Calculations on Cs2SnGeCl6 (Pm) with SevenNet-0 (machine-learned potential) yield a lowest optical phonon at the zone centre (negative if imaginary) of 12.78 cm⁻¹.
With revPBE+D3(BJ), we obtain for LiF<sub>2</sub>H (R-3m) (+1% biaxial strain parallel to (0001)) a volume of 9.0 Å³/atom.
With DFT-PBE, we obtain for ordered W<sub>0.5</sub>Mo<sub>0.5</sub>S<sub>2</sub> (Cm) (-3.6% biaxial strain parallel to (100)) a hole mass (harmonic mean over directions) of 0.913 m_e.
Calculations on RuIr (P-6m2) with rSCAN yield a volume of 13.8 Å³/atom.
With DFT-HSE06, we obtain for Bi2RuAlO6 (P4/mmm) (at 8 GPa) a largest spin moment on one atom of 0.708 μB.
Calculations on ordered In<sub>1.5</sub>Al<sub>0.5</sub>O<sub>3</sub> (R3) (-1.6% biaxial strain parallel to (0001)) with DFT-PBE yield a volume of 11.8 Å³/atom.
With DFT-PBEsol, we obtain for InGaPAs (P3m1) (+1.5% uniaxial strain along [0001]) a volume of 24.2 Å³/atom.
Calculations on SiO<sub>2</sub> (Ima2) with non-SCC DFTB (tight binding) yield a volume of 16.8 Å³/atom. Experiment gives SiO2 (P3221) a volume of 13.03 Å³/atom (diffraction).
With MACE-MPA-0 (machine-learned potential), we obtain for a sheet of Bi3SbS3Te3 (-1% biaxial strain in its plane) an energy relative to the unstrained cell of 1.334 meV/atom and a mean in-plane stress, positive in tension of -0.709 N/m.
With DFT-r2SCAN, we obtain for W<sub>5</sub>Nb<sub>2</sub> (C2/m) (uniaxial strain ∥ [100]: -1%) a calculated band gap of 0.00 eV.
Calculations on CuFeC2O6 (R-3) (on the lattice of MnFeC2O6) with AM05+U yield a magnetic moment of 0.50 μB/atom.
Calculations on moissanite-6H (SiC) (P63mc configuration 2 prior to optimization) with revTPSS yield a calculated smallest direct gap of 2.971 eV. In the lab, SiC (3C, F-43m) shows a smallest direct gap of 6.0 eV (298 K).
Calculations on Cd<sub>3</sub>Ni<sub>4</sub>Ge<sub>3</sub> (P2/m) with DFT-PBEsol yield a lattice constant a of 5.097 Å, a lattice constant b of 4.039 Å, a lattice constant c of 7.450 Å, a density of 8.553 g/cm³, a mean distance to the nearest neighbour of 2.436 Å and a β of the conventional cell of 90.10 °.
Calculations on Fe<sub>4</sub>MnB<sub>2</sub>P (I4/mcm) (-1.5% biaxial strain parallel to (100)) with DFT (LDA) yield a magnetic moment of 0.68 μB/atom. Experiment gives unstrained Fe4MnB2P (alloy, tetragonal Cr5B3 type, I4/mcm) a saturation moment per atom of 0.9387 μB (5 K, SQUID magnetometry).
With PBE+D3, we obtain for HgAgAsS<sub>3</sub> (Cc) (-1% biaxial strain parallel to (001)) a calculated smallest direct gap of 1.266 eV. In experiments on unstrained HgAgAsS3 (Cc), the optical gap is 1.9 eV (at an unstated temperature).
With rev-vdW-DF2, we obtain for ZnO (P4/nmm) a density of 4.902 g/cm³, a mean distance to the nearest neighbour of 2.013 Å, a lattice constant a of 3.985 Å, a lattice constant c of 3.472 Å and a mean distance from the Zn site to its 4 nearest neighbours of 2.013 Å. In experiments on ZnO (zincite, P63mc), the density is 5.68 g/cm³ (from specific gravity).